r2SCAN+rVV10 predicts that RaZnBi2 in I4/mmm has a total magnetic moment per atom of 0.00 μB per atom. r²SCAN predicts that hexagonal Al4SiC4 has a modulus of elasticity in shear of 122 GPa and a modulus of elasticity of 292 GPa. GGA-PBE gives the strontium ruthenium phosphide SrRuP in P2_13 a cell volume per atom of 21.7 Å^3/atom. r²SCAN predicts that B2 Ba1 F8 in Fm-3m has a total magnetic moment per atom of 0.00 μB per atom. r2SCAN+U predicts that the barium iron niobium oxide Ba2FeNbO6 in Fm-3m has a minimum of the donor d character at the valence band edge and the acceptor d character at the conduction band edge of 6 %. r²SCAN predicts that the magnesium manganese carbide Mg3MnC in P3m1 has a cell volume per atom of 16.2 Å^3/atom. GGA-PBE predicts that Cs2NaYF6 in Fm-3m has an incompressibility of 31 GPa. r2SCAN+rVV10 predicts that Br1 Lu1 O1 in R-3m has a ρ of 7.65 g/cm3, a ΔE vs. competing phases of -83 meV/atom and a cohesive energy per atom of 6.17 eV atom⁻¹. GGA-PBE predicts that VSb2O5 in C2/c has a cell volume per atom of 17.2 Å^3/atom. Measurements on it find a volume of 14.76 Å³/atom (diffraction). r²SCAN gives AuO2 in P2/m an incompressibility of 73 GPa. r2SCAN+U gives the potassium titanium fluoride KTi2F7 in C2/c a cell volume per atom of 15.9 Å^3/atom. r²SCAN predicts that Ba1 O3 Sb1 in Fm-3m has an electronic part of the relative permittivity at the r²SCAN level of 6.03.